First-principles data

AgSbOS in P21 was studied in r²SCAN, where its conduction-band density-of-states effective mass equals 0.51 m₀, its effective density of states for electrons at T = 300 K equals 9.2e+18 cm⁻³, its energy offset of the second conduction band from the first equals 0.37 eV, its effective hole mass equals 0.64 m₀, its effective hole mass for density of states calculations equals 2.1 m₀ and its VB effective density of states at 300 K equals 7.4e+19 cm⁻³. K2H2Se in C2/c was studied in r²SCAN, where its V_zz(K) equals 0.48 ×10²¹ V/m², its (V_xx − V_yy)/V_zz at the K site equals 0.23, its K quadrupolar coupling magnitude equals 0.704 MHz, its highest-frequency K NQR line equals 0.355 MHz, its V_zz(H) equals 3.06 ×10²¹ V/m² and its (V_xx − V_yy)/V_zz at the H site equals 0.00. Within r²SCAN+U, CeNb6Cl18 in R-3 is found to have a net magnetic moment μ of 0.00 μB/atom. NiIn2SnO6 in R3 was studied in r²SCAN+U, where its CBM effective mass equals 0.24 m₀. Ruddlesden-Popper Sr2MnO4 was studied in r²SCAN+U, where its linear pressure coefficient of E_g equals 32.6 meV/GPa, its theoretical dE_g/d ln V equals -4.49 eV, its theoretical a_V (lowest direct gap) equals -4.49 eV, its relative change in magnetic moment per unit volumetric strain, (dM/M)/(dV/V) equals 0.42 and its modulus of hydrostatic compression equals 138 GPa. In the lab, Sr2MnO4 (I4/mmm) shows a bulk modulus of 129 GPa (layered perovskite, quoted from earlier high-pressure experiment). Within r²SCAN, K2LiPdF6 in I4/mmm is found to have a V_zz(K) of 0.54 ×10²¹ V/m², a (V_xx − V_yy)/V_zz at the K site of 0.00, a K quadrupolar coupling magnitude of 0.789 MHz, a highest-frequency K NQR line of 0.395 MHz, a V_zz(Li) of -0.141 ×10²¹ V/m² and a (V_xx − V_yy)/V_zz at the Li site of 0.00. Sc3RhPdGa3Ge in P-6 was studied in r²SCAN, where its average imaginary part of the interband relative permittivity (800–2500 nm) equals 28. (C12H14N2)Br2 in P-1 was studied in r²SCAN+rVV10, where its V_zz(N) equals -2.43 ×10²¹ V/m², its (V_xx − V_yy)/V_zz at the N site equals 0.20, its N quadrupolar coupling magnitude equals 1.20 MHz, its highest-frequency N NQR line equals 0.962 MHz, its V_zz(Br) equals -1.49 ×10²¹ V/m² and its (V_xx − V_yy)/V_zz at the Br site equals 0.76. Within r²SCAN, Sc3ZrTi in Amm2 is found to have a NN Sc–Ti separation of 2.84 Å, a smallest scandium–scandium separation d_min of 3.05 Å and a NN Zr–Ti separation of 3.06 Å. BiZnO2F in P21/m was studied in r²SCAN+rVV10, where its CBM effective mass equals 0.78 m₀. RbTl4F12 in Im-3m was studied in r²SCAN, where its reflectivity (450 nm) equals 2 %, its reflectivity (550 nm) equals 0.0 %, its reflectivity (633 nm) equals 2 % and its reflectivity (650 nm) equals 3 %. Within r²SCAN+rVV10, CaGe3Cl8 in Cm is found to have a mean Bader charge on calcium atoms of 1.60 e, a mean Bader charge on germanium atoms of 1.19 e and a mean Bader charge on chlorine atoms of -0.65 e. PbLa2Br2 in R-3m was studied in HSE06, where its theoretical lowest direct bandgap equals 0.83 eV, its theoretical E_g^SOC equals 0.18 eV and its theoretical smallest direct gap including spin–orbit coupling (SOC) equals 0.71 eV. Na2YSbTe4 in P2/m was studied in r²SCAN+rVV10 shifted to the HSE06 gap, where its zero-frequency electronic refractive index equals 3.22, its electronic part of the relative permittivity (ε_el) equals 10.3, its n at 589 nm equals 4.60, its double refraction at long wavelengths equals 0.378, its optical birefringence at 589 nm equals 1.434 and its lowest photon energy with direct absorption coefficient α_dir ≥ 1 μm⁻¹ equals 1.89 eV. NaAg2TcCl8 in P2/m was studied in r²SCAN+rVV10, where its atomic volume equals 23.5 Å³/atom. NaV2O6H in C2/c was studied in r²SCAN, where its conduction-band density-of-states effective mass equals 5.6 m₀, its effective density of states for electrons at T = 300 K equals 3.4e+20 cm⁻³, its energy offset of the second conduction band from the first equals 0.00 eV, its effective hole mass equals 14 m₀, its effective hole mass for density of states calculations equals 15 m₀ and its VB effective density of states at 300 K equals 1.5e+21 cm⁻³. Within r²SCAN, La4Ni2InB6 in R-3m is found to have an unscreened Drude plasma frequency ħω_p of 2.20 eV, a ħω of the lowest plasmon of 14.08 eV, a solar absorptance α_s (opaque) of 48 %, a visible light transmittance of a 10 nm film of 18 %, a width of the hyperbolic region of 0.00 eV and an average imaginary part of the interband relative permittivity (800–2500 nm) of 29. Within HSE06, smithite AgAsS2 is found to have a theoretical energy band gap of 2.42 eV. When it is measured, the band gap is 1.95 eV (powder, diffuse reflectance absorption edge). Within r²SCAN+U+rVV10, MnSn2(BO3)2 in C2/m is found to have a V_zz(Mn) of 3.84 ×10²¹ V/m², a (V_xx − V_yy)/V_zz at the Mn site of 0.06, a Mn quadrupolar coupling magnitude of 30.6 MHz, a highest-frequency Mn NQR line of 9.18 MHz, a V_zz(Sn) of -26.3 ×10²¹ V/m² and a (V_xx − V_yy)/V_zz at the Sn site of 0.19. Within r²SCAN + spin-orbit coupling, iodine trifluoride in Pnma is found to have a valence-band spin splitting of 0.00 meV, a spin-splitting coefficient α_VB of 0.00 eV Å, a CB spin splitting of 0.00 meV and a k-linear conduction-band spin-splitting coefficient of 0.00 eV Å. Ca(OH)2 in P-3m1 was studied in r²SCAN+rVV10, where its G-modulus equals 25.2 GPa, its elastic modulus (E) equals 63.3 GPa, its transverse contraction ratio equals 0.26, its density equals 2.34 g/cc, its modulus of hydrostatic compression equals 39.7 GPa and its universal anisotropy factor A_U equals 1.3. Measurements on Ca(OH)2 (P-3m1) find a shear modulus of 21.2 GPa (single crystal, Brillouin scattering), a Young's modulus of 38 GPa, a Poisson's ratio of 0.23 (single crystal, Brillouin scattering), a density of 2.2 g/cm³ (hexagonal) and a bulk modulus of 37.8 GPa (powder, static compression). Y(NH3)Br3 in P-1 was studied in r²SCAN+rVV10, where its mean Y Bader volume equals 14.5 Å3, its mean N Bader volume equals 18.1 Å3, its mean H Bader volume equals 4.0 Å3 and its mean Br Bader volume equals 40.7 Å3. GdCu2InO4 in P-3m1 was studied in r²SCAN, where its ⟨μ_spin(Gd)⟩ including induced moments equals 7 μ_B. Within r²SCAN, Sr2MgMoO6 in C2/m is found to have a distance to the convex hull of 0.0 meV/atom, a cohesive energy per atom of 5.70 eV/atom and a density of 5.28 g/cc.